formula & symmetry & system & functional & remark & result & measured \\
\hline
cubic LaTiO$_{3}$ & - & (001) in-plane biaxial strain of -1.2% & r²SCAN & - & crystallographic density D$_{x}$ 6.482 g/cm³; mean nearest-neighbour (NN) spacing 2.114 angstrom; minimum first-shell coordination distance d$_{min}$ of La 2.750 angstrom; d$_{max}$ from La to its first coordination shell 2.781 angstrom; out-of-plane strain ε$_{⊥}$ for the (001) orientation 1.049 % & - \\
PbNb$_{2}$O$_{6}$ & R3 & (0001) in-plane biaxial strain of -0.5% & PET-OMAD-S (machine-learned potential) & doubtful & energy difference ΔE with respect to the unstrained lattice 0.427 meV atom⁻¹; mean in-plane stress (negative in compression) -1.055 GPa & - \\
MgLa$_{2}$TiO$_{6}$ & P2$_{1}$/c & uniaxial [100] strain of +0.8% & PBEsol & - & a-axis lattice constant 5.568 angstrom; b 5.558 angstrom; c 9.576 angstrom; crystallographic density D$_{x}$ 6.134 g/cm³; mean nearest-neighbour (NN) spacing 2.054 angstrom; minimum first-shell coordination distance d$_{min}$ of La 2.386 angstrom & MgLa2TiO6 (P21/c): a = 5.564 Å (powder XRD, on the paper's own axes) \\
InGa2Al2Sb5 & Imm2 & -1% biaxial strain in the (100) plane & MACE-MPA-0 (machine-learned potential) & - & energy difference ΔE with respect to the unstrained lattice 1.892 meV atom⁻¹; mean in-plane stress (negative in compression) -0.987 GPa & - \\
YLuTa2O8 & P2 & -3% uniaxial strain along [100] & PBE & - & cell volume per atom 12.7 Å³/atom & - \\
Ga$_{4}$TeSe$_{2}$S & P3m1 & P3m1-ordered, unlike-pair fraction 12% & PBE+D4 & - & conduction-band effective mass 0.12 m_e & - \\
HfMoN & Pmn2$_{1}$ & - & PBEsol & - & crystallographic density D$_{x}$ 12.10 g/cm³; mean nearest-neighbour (NN) spacing 2.124 angstrom; a-axis lattice constant 3.058 angstrom; b 5.318 angstrom; c 4.867 angstrom; Mo-site bond length averaged over the 3 nearest neighbours 2.121 angstrom & - \\
TiTa$_{8}$AlC$_{6}$ & P$\bar{6}$m2 & - & RPBE & - & magnetic moment 0.04 μB/atom & - \\
WN & P6$_{3}$mc & (0001) in-plane biaxial strain of -3.6% & PBEsol & - & a-axis lattice constant 2.785 angstrom; c 6.574 angstrom; crystallographic density D$_{x}$ 14.87 g/cm³; mean nearest-neighbour (NN) spacing 2.009 angstrom; minimum first-shell coordination distance d$_{min}$ of W 2.009 angstrom; d$_{max}$ from W to its first coordination shell 2.054 angstrom & unstrained WN (phase not stated): density = 15940 kg/m³ \\
PtNiGeSi & Pm & +2% biaxial strain in the (100) plane & PBEsol & - & density of states N(E) averaged over approximately E$_{F}$ ± 0.2 eV 0.282 states/eV per atom; mean in-plane stress (negative in compression) 4.513 GPa & - \\
ordered Sn$_{0.125}$Ge$_{0.875}$Se & Cm & (001) in-plane biaxial strain of +0.8% & r2SCAN+rVV10 & - & calculated bandgap energy 1.16 eV & - \\
Ti$_{2}$Sn$_{3}$S$_{10}$ & C2/m & uniaxial [010] strain of +1.5% & rev-vdW-DF2 & - & cell volume per atom 22.0 Å³/atom & - \\
Sn4S2SeTe & Pmm2 & - & PBE & doubtful: the gap is so narrow that the bands may be inverted & conduction-band effective mass 0.10 m_e & - \\
Ba$_{2}$ScTaO$_{6}$ & P4/mmm & (110) in-plane biaxial strain of +0.5% & PBE & doubtful & ε$_{∞}$ (isotropic average) 5.064; static refractive index n(0) averaged over directions 2.250 & - \\
ordered MoSe$_{0.5}$Te$_{1.5}$ & P3m1 & - & HSE06@PBE & - & calculated bandgap energy 1.00 eV & - \\
La$_{2}$LuAl$_{3}$O$_{9}$ & Cmmm & under an applied pressure of 2.5 GPa & HSE06@PBE & - & calculated smallest valence-to-conduction band gap at the same k-point 5.364 eV & - \\